* In2GaAlO6 [R3]: PBE CBM effective mass 0.22 m0
* CaS [Fm-3m], with the lattice vectors of SrS: PBEsol total (electronic + ionic) dielectric constant 19.6; vs lab value: unstrained CaS (Fm-3m): static permittivity = 9.3
* AlGaPSb [Pm], with the lattice vectors of GaAlAsSb: revTPSS (remark: doubtful: the gap is so narrow that the bands may be crossed or inverted) computed lowest direct band-gap energy E_dir 0.124 eV
* K2MnNiO3 [P2_12_12_1]: PBE+U largest atomic spin magnetic moment 4.540 μB
* InGa2AlO6 [Cm]: SevenNet-l3i5 (machine-learned potential) minimum optical phonon frequency ω_min at the Γ point (imaginary modes negative) 89.80 cm^-1
* AlBiFe2O6 [R3]: PET-OMat-S (machine-learned potential) G_Hill 66.34 GPa, Young's modulus (Voigt–Reuss–Hill average) 174.0 GPa, c11 278.9 GPa, c12 132.2 GPa, c13 94.85 GPa, c33 208.6 GPa
* CdH2O2, 2D sheet, in-plane strain: -1%, biaxial: PBEsol energy difference ΔE with respect to the unstrained lattice 1.274 meV atom⁻¹, mean in-plane 2D stress (positive = tensile) -0.707 N/m
* C6Si5Sn [P3m1]: GW (G0W0@PBEsol) computed lowest direct band-gap energy E_dir 3.215 eV
* Mo2O8ScTl [P-3m1], -2.4% strain applied along the [0001] axis: PBEsol unit-cell edge length a 5.832 Å, lattice parameter c 7.170 Å, mass per unit volume 4.476 g/cm³, nearest-neighbor distance averaged over all atoms 1.880 Å, shortest Mo nearest-neighbour distance 1.724 Å, largest Mo–ligand distance in the first coordination shell 1.783 Å
* FeO5TiV [Cm]: PET-OMat-S (machine-learned potential) minimum optical phonon frequency ω_min at the Γ point (imaginary modes negative) 125.5 cm^-1
* Sm4Mn3Sb8 [I-42m]: PBE atomic volume 26.0 A^3/atom
* Na2ZnGeO4 [Pmm2]: PBEsol (remark: without LO-TO splitting) maximum zone-center phonon frequency (no LO-TO splitting) 612 cm^-1
* Fe4TaY [P-6m2], non-spin-polarized: PBE unit-cell edge length a 4.867 Å, lattice parameter c 8.066 Å, mass per unit volume 9.901 g/cm³, nearest-neighbor distance averaged over all atoms 2.543 Å
* Ag3Sb [Pmm2], +2% uniaxial strain along [001], other dimensions held: optB88-vdW DOS near EF (about ±0.2 eV) 0.322 states/eV per atom, mean carrier speed at the Fermi energy 8.673 10⁵ m/s, energy difference ΔE with respect to the unstrained lattice 2.328 meV atom⁻¹, stress along the uniaxial loading direction (positive for tension) 1.518 GPa
* Ba4O15SrZr5 [Cmmm]: r2SCAN atomic volume 14.7 A^3/atom
* anatase-type O2Zr [I4_1/amd]: PBE bulk modulus 173 GPa; vs lab value: O2Zr (P21/c): bulk modulus = 159 GPa (powder, 298 K, synchrotron X-ray diffraction under hydrostatic pressure)
* LaSc2S4Br [P4/mmm], +1.5% shear strain between [001] and [100]: PBEsol (remark: without LO-TO splitting) maximum zone-center phonon frequency (no LO-TO splitting) 314 cm^-1
* defect chalcopyrite Ga2HgSe4 [I-4]: GW (G0W0@PBE) computed lowest direct band-gap energy E_dir 1.778 eV; vs lab value: smallest direct gap = 1.95 eV (thiogallate, 300 K, optical)
* ordered Sn0.5Ge0.25Si0.25 [Pmm2], +2% isotropic strain within the (001) plane: PET-OMat-S (machine-learned potential) energy difference ΔE with respect to the unstrained lattice 5.666 meV atom⁻¹, avg. in-plane stress (+ = tension) 1.553 GPa
* Ag2GePbS4 [Ama2]: PBEsol mass per unit volume 5.369 g/cm³, nearest-neighbor distance averaged over all atoms 2.348 Å, unit-cell edge length a 7.511 Å, length of lattice vector b 7.375 Å, lattice parameter c 13.93 Å
* S2Se2SnTi, 2D sheet, in-plane strain: +0.5%, biaxial: PBE WF 5.80 eV
* O6Pb2TiZr [P4mm], -2% isotropic strain within the (100) plane: PBEsol mh* (harmonic average over directions) 0.503 m0, energy difference ΔE with respect to the unstrained lattice 8.037 meV atom⁻¹, avg. in-plane stress (+ = tension) -4.636 GPa
* Ag2AuSn [P3m1]: WC (remark: doubtful: it includes the strain energy of another functional's geometry) E_form 0.07 eV/atom
* normal spinel Al2MgO4: r2SCAN E_form -3.32 eV/atom; vs lab value: formation enthalpy = -2303.6 kJ/mol, or -3.4107 eV/atom (spinel, 298 K)